crystal & symmetry & system & measured & theory & remark & highest zone-center phonon frequency [cm-1] \\
\hline
aurous cyanide (AuCN) & No. 160 & - & AuCN (P6mm): highest zone-centre phonon 2236 cm⁻¹ (powder, infrared spectroscopy) & PET-MAD-S 1.6+D3(BJ) (machine-learned potential) & without LO-TO splitting & 2058 \\
DyIrSi3 & I4mm & - & - & SevenNet-0 (machine-learned potential) & without LO-TO splitting & 395 \\
Tl3BiSe4 & No. 139 & - & - & LDA & without LO-TO splitting & 128 \\
Zr2Co2Cu & No. 71 & - & - & EAM (force field) & without LO-TO splitting & 316 \\
Tilden's reagent (NOCl) & No. 14 & under an applied pressure of 6 GPa & - & r2SCAN+D3(BJ) & without LO-TO splitting & 2014 \\
Ta3AlC2 & No. 194 & +1.5% axial strain along [0001] at fixed cross-section & - & r2SCAN & without LO-TO splitting & 685 \\
HfNbO4 & No. 119 & - & - & MACE-MPA-0 (machine-learned potential) & without LO-TO splitting & 451 \\
Hf3SiO8 & No. 71 & - & - & PBEsol & without LO-TO splitting & 831 \\
discandium carbide (Sc2C) & No. 164 & - & - & LDA & without LO-TO splitting & 488 \\
ScZrRuCo & F-43m & on the lattice of ScZrRuIr & - & HSE06 & doubtful: the cells may be in different spin or electronic states, so their differences needn't come from the stated change; without LO-TO splitting & 255 \\
NaCuSe & No. 63 & under an applied pressure of 4 GPa & - & r2SCAN & without LO-TO splitting & 323 \\
Ag2InBS4 & No. 82 & (001)-plane biaxial strain: +3% & - & PBEsol & without LO-TO splitting & 600 \\